Computed values

| Formula | Space group | Case | Theory | Remark | Result | experiment |
|---|---|---|---|---|---|---|
| KLaTi2O6 | #25 | uniaxially strained by +2.4% along [001] | DFT (PBE) | - | total energy per atom referenced to zero strain 0.749 meV per atom; uniaxial stress (tension positive) 0.928 GPa | - |
| GaAlNP | #156 | uniaxially strained by -3% along [11-20] | DFT (PBEsol) | - | a-axis lattice constant 3.509 Å; lattice parameter c 5.839 Å; crystal density 3.865 g cm⁻³; average nearest-neighbor distance 2.023 Å; shortest Ga–neighbor distance in the first coordination shell 2.063 Å; maximum first-shell bond length around gallium 2.335 Å | - |
| elemental tin | #129 | uniaxially strained by -1% along [001] | DFT (PBEsol) | - | V/N 27.3 Å^3/atom | unstrained Sn (I41/amd): volume 27.06 Å³/atom (298 K, diffraction) |
| BaSrF4 | #123 | - | DFT (PBE) | doubtful | hole effective mass m_h* harmonically averaged over directions 3.188 m₀ | - |